DFT results

Formula  Symmetry  Case  Functional  Remark  Result  experiment
CFe2O  R-3m  -  DFT-r2SCAN  -  net magnetic moment μ 1.04 μB per atom  -
Ba2HgO4Zn  P4/mmm  (001) biaxial strain, ε = +2%  DFT-r2SCAN  -  calculated bandgap 0.31 eV  -
tungsten mononitride  P63mc  -  DFT-PBEsol  -  ρ 16.46 g/cm^3; average nearest-neighbor distance 2.155 Å; unit-cell parameter a 5.667 Å; unit cell dimension c 5.742 Å; average distance from the W site to its 6 nearest neighbors 2.178 Å  WN (phase not stated): density = 15940 kg/m³
ordered Bi2Se0.5Te2.5  -  2D sheet, +3.6% in-plane uniaxial strain perpendicular to the shortest lattice vector  PET-OMAD-S+D3(BJ) (machine-learned potential)  -  ΔE vs. the undeformed cell 5.387 meV/atom; in-plane uniaxial stress (+ tensile, − compressive) 1.519 N/m  -
FeB-type YNi  Pnma  +2.25% biaxial strain in the (100) plane  DFT-PBEsol  -  DOS near EF (about ±0.2 eV) 0.758 states/eV per atom; ΔE vs. the undeformed cell 6.481 meV/atom; average of the two in-plane principal stresses (tension taken as positive) 2.332 GPa  -
Br2ClK3  P-6m2  in the Tl3ClBr2 lattice  DFT-PBEsol  -  average nearest-neighbor distance 3.223 Å; average distance from the K site to its 6 nearest neighbors 3.242 Å  -
Hg6SSeTe6Zn2  R3m  -  PET-OMat-S (machine-learned potential)  -  min. optical phonon freq. at Γ (imag. as negative) 12.38 1/cm  -
W2Se3Te  -  sheet, +2.25% uniaxial strain in its plane, at right angles to a shortest lattice vector  DFT-PBEsol  doubtful  ionization potential (IP) 5.26 eV  -
filled skutterudite Co4NaSb12  -  -  r²SCAN+rVV10  -  DOS near EF (about ±0.4 eV) 0.364 states/eV per atom  -
GeSi3Ti3Zr  Pm  (001) biaxial strain, ε = +3.6%  PET-OMat-S (machine-learned potential)  -  ΔE vs. the undeformed cell 30.55 meV/atom; average of the two in-plane principal stresses (tension taken as positive) 8.104 GPa  -
V2Zr  I4/mmm  -  PET-OMat-S (machine-learned potential)  -  cell volume per atom 16.7 Å3/atom  V2Zr (Fd-3m): volume = 17.09 Å³/atom (diffraction)
Co2NiPtSi4  Pm  -  SCAN  -  DOS near EF (about ±0.2 eV) 0.223 states/eV per atom  -
ε-Ag3Sn  Pmmn  -  r²SCAN+rVV10  -  DOS near EF (about ±0.2 eV) 0.244 states/eV per atom  -
AgAlCu  Imm2  -  SCAN  doubtful: it includes the strain energy of another functional's geometry  formation energy from the elements -0.18 eV atom⁻¹  -
Ag2CuSn  Pmm2  -  rev-vdW-DF2  doubtful: it includes the strain energy of another functional's geometry  formation energy from the elements 0.13 eV atom⁻¹  -
RuSi2  Fm-3m  -  DFT-PBE  -  cell volume per atom 15.3 Å3/atom  -